{"formula": "InAl3P3As", "sg": "Pmm2", "xc": "rev-vdW-DF2", "cell volume per atom [Å^3/atom]": 22.7}
{"formula": "LaRuFeSi2", "sg": "I-4m2", "xc": "PET-OMat-S (machine-learned potential)", "cell volume per atom [Å^3/atom]": 17.2}
{"formula": "Heusler TiCo2Al", "case": "+1% [001] uniaxial strain", "xc": "EAM (force field)", "cell volume per atom [Å^3/atom]": 13.8}
{"formula": "MnIr2Sn4", "sg": "R-3m", "xc": "HSE06", "remark": "not the ground state; doubtful: it relaxed to a cell whose proportions differ from the given one's by over 8%", "cell volume per atom [Å^3/atom]": 19.8}
{"formula": "orthorhombic perovskite SZO", "sg": "Pnma", "case": "(100) biaxial strain, ε = +2%", "xc": "PET-OMat-S (machine-learned potential)", "cell volume per atom [Å^3/atom]": 14.5, "measured": "unstrained SrZrO3 (Pnma): volume = 13.79 Å³/atom (diffraction)"}
{"formula": "AuAgPdSn", "sg": "Ama2", "xc": "r2SCAN", "cell volume per atom [Å^3/atom]": 17.8}
{"formula": "Fe3O4", "sg": "Cmcm", "case": "at 10 GPa", "xc": "PBEsol", "remark": "not the ground state; doubtful", "cell volume per atom [Å^3/atom]": 8.4, "measured": "Fe3O4 (Fd-3m) at ambient pressure: volume = 10.50 Å³/atom (diffraction)"}
{"formula": "Ti3STe5", "sg": "P3m1", "case": "(0001) biaxial strain, ε = +2%", "xc": "r²SCAN+D3(BJ)", "cell volume per atom [Å^3/atom]": 26.4}
{"formula": "CuAl2-type iron distannide", "case": "(001) biaxial strain, ε = -0.8%", "xc": "PBEsol", "cell volume per atom [Å^3/atom]": 17.9, "measured": "unstrained FeSn2 (I4/mcm): volume = 18.97 Å³/atom (diffraction)"}
{"formula": "NiAs-type AlP", "sg": "P63/mmc", "case": "-0.75% biaxial strain in the (11-20) plane", "xc": "PBEsol", "cell volume per atom [Å^3/atom]": 15.8}
{"formula": "D022 NbPd3", "sg": "I4/mmm", "case": "(110) biaxial strain, ε = +3%", "xc": "PBEsol", "cell volume per atom [Å^3/atom]": 15.6, "measured": "unstrained NbPd3 (I4/mmm): volume = 14.90 Å³/atom (diffraction)"}
{"formula": "Cu3AuAg2Zn8", "sg": "Pm", "case": "at 10 GPa", "xc": "PBEsol", "remark": "doubtful: the cell's symmetry or starting geometry may have kept it from a lower structure", "cell volume per atom [Å^3/atom]": 13.1}
{"formula": "HfSnPtTe6", "sg": "P3m1", "xc": "rev-vdW-DF2", "cell volume per atom [Å^3/atom]": 29.2}
{"formula": "Sc2NO", "sg": "R-3m", "xc": "PBEsol", "cell volume per atom [Å^3/atom]": 11.0}
{"formula": "Y2Pt2In", "sg": "P4/mbm", "case": "(001) biaxial strain, ε = +1.5%", "xc": "r²SCAN+SOC", "cell volume per atom [Å^3/atom]": 22.3}
{"formula": "MnCoPtAl", "sg": "F-43m", "case": "(110) biaxial strain, ε = +1%", "xc": "SevenNet-l3i5 (machine-learned potential)", "cell volume per atom [Å^3/atom]": 13.4}